- V2Sr3O8 (C2, #5), (001) plane strained biaxially by -1.6%: PET-OMAD-S+D3(BJ) (machine-learned potential) volume 13.1 Å³/atom; vs expt.: unstrained V2Sr3O8 (R-3m): volume = 14.10 Å³/atom (diffraction)
- NbTaCrN3 (P3m1, #156): r²SCAN density of states within about 0.2 eV of the Fermi level 0.373 states/eV per atom, spin polarisation near the Fermi level -12.73 %, largest spin moment on one atom 2.342 μB
- YLaRb2O4 (P2/m, #10): mBEEF computed smallest direct gap 3.870 eV
- Al4InN2As3 (I-4m2, #119): optB86b-vdW volume 17.9 Å³/atom
- In2Cu2Rh4BC (I4/mmm, #139): CHGNet 0.3.0 (machine-learned potential) volume 13.7 Å³/atom
- Ga2S3 (Cm, #8), +1.6% strain applied along the [001] axis: r²SCAN volume 24.2 Å³/atom; vs expt.: unstrained Ga2S3 (Cc): volume = 21.34 Å³/atom (294 K, diffraction)
- CuCo4Ta (F-43m, #216), (001) plane strained biaxially by +3%: DFT-LDA density of states within about 0.2 eV of the Fermi level 1.383 states/eV per atom, spin polarisation near the Fermi level -54.32 %, largest spin moment on one atom 0.803 μB
- Ag2CeK2S4 (C2/m, #12), -4.5% strain along [001], no Poisson relaxation: HSE computed smallest direct gap 1.724 eV